crystal & space group & method & remark & formation energy [eV per atom] & measured \\
\hline
tetragonal In2 Ta1 Ti3 & P4/mmm, no. 123 & PET-MAD-S 1.6 (machine-learned potential) & - & -0.1 & - \\
tetragonal C3 Nb2 Ta1 & P4/nmm, no. 129 & DFT (r2SCAN) & - & -0.7 & - \\
orthorhombic Cd4 S5 Sn1 & Imm2, no. 44 & DFT (LDA) & doubtful: it includes the strain energy of another functional's geometry & -0.5 & - \\
orthorhombic Ag1 O4 P1 Sr1 & Cmcm, no. 63 & r2SCAN+D4 & - & -2.4 & - \\
orthorhombic As1 Ca2 Cd1 Sb1 & Cmc2$_{1}$, no. 36 & SevenNet-0 (machine-learned potential) & - & -0.9 & - \\
tetragonal Ba1 Cu1 Sn3 & I4mm, no. 107 & PET-OMat-S (machine-learned potential) & - & -0.4 & - \\
tetragonal Al1 Ga1 In2 Sb4 & P-4m2, no. 115 & DFT (PBEsol) & - & -0.1 & - \\
A15 Nb$_{3}$Sn & Pm-3n, no. 223 & SCAN+rVV10 & - & -0.3 & NbSn0.3333 (alloy, Pm-3n): formation enthalpy -21.59 kJ/mol, or -0.1678 eV/atom (298 K, Knudsen effusion mass spectrometry at high temperature) \\
trigonal Bi2 Ca1 O6 & P-31m, no. 162 & DFT (PBEsol) & - & -1.4 & - \\
monoclinic K4 Pb2 S2 Se1 Te1 & Pm, no. 6 & DFT (PBEsol) & - & -0.8 & - \\
monoclinic At3 Ca2 P3 Sr4 & C2/m, no. 12 & r2SCAN+D3(BJ) & doubtful: it includes the strain energy of another functional's geometry & -1.7 & - \\
orthorhombic Cs2 Li2 Se4 Zr1 & C222, no. 21 & DFT (r2SCAN) & - & -1.6 & - \\
orthorhombic O4 Pt1 Ru1 & Cmmm, no. 65 & SevenNet-0 (machine-learned potential) & - & -0.8 & - \\
trigonal Ca2 La1 S3 & P-3m1, no. 164 & MS-B86bl & - & -2.1 & - \\
tetragonal Ag1 Mg6 Sn1 & P4/mmm, no. 123 & rMS-RPBEl & - & -0.1 & - \\
tetragonal Au1 Cu5 Pt2 & I4/mmm, no. 139 & hybrid DFT (HSE06) & - & -0.2 & - \\
tetragonal Al2 Mo1 Nb1 & P4/mmm, no. 123 & hybrid DFT (HSE06) & doubtful: it includes the strain energy of another functional's geometry & -0.2 & - \\
W3VC4 & P-6m2 & hybrid DFT (HSE06) & doubtful: it includes the strain energy of another functional's geometry & -0.2 & - \\
trigonal S6 Sn2 Ti1 & P-31m, no. 162 & MS2 & doubtful: it includes the strain energy of another functional's geometry & -0.7 & - \\
tetragonal Al1 Ba1 Ga2 Zn1 & I-4m2, no. 119 & DFT (LDA) & - & -0.4 & - \\
orthorhombic Li3 Se2 Te2 V1 & Cmm2, no. 35 & DFT (LDA) & doubtful: it includes the strain energy of another functional's geometry & -0.7 & - \\
MgTaNi2 & P4/mmm & DFT (PBEsol) & - & -0.2 & - \\
MoPtTe4 & P-3m1 & hybrid DFT (HSE06) & doubtful: it includes the strain energy of another functional's geometry & -0.3 & - \\
Li3InAg2At6 & P31m & DFT (PBEsol) & - & -0.7 & - \\